At the HSE06 fit to orders level, BiFeO₃ in Cc (transition: Néel) shows a mean-field Néel temperature T_N from HSE06 energy mapping of 541 K, a Curie-Weiss temperature from HSE06 energy mapping of -628 K, a magnon bandwidth from HSE06 energy mapping of 57 meV and a spin-wave speed c from a spin model fitted to HSE06 energies of magnetic orderings of 23.0 km/s. Experimentally, BiFeO3 (R3c) has a highest magnon energy of 72.5 meV (at 5 K, by inelastic neutron scattering, on co-aligned single crystals). At the HSE06 fit to orders level, NiPd₃O₆ in Pbam (transition: Néel) shows a mean-field Néel temperature T_N from HSE06 energy mapping of 14 K, a Curie-Weiss temperature from HSE06 energy mapping of -6 K, a magnon bandwidth from HSE06 energy mapping of 5 meV and a spin-wave speed c from a spin model fitted to HSE06 energies of magnetic orderings of 2.0 km/s. According to HSE06 fit to orders, Co2AlRh3S8 in R-3m (transition: Néel) has a mean-field Néel temperature T_N from HSE06 energy mapping of 92 K, a Curie-Weiss temperature from HSE06 energy mapping of -135 K, a magnon bandwidth from HSE06 energy mapping of 19 meV and a spin-wave speed c from a spin model fitted to HSE06 energies of magnetic orderings of 10.8 km/s.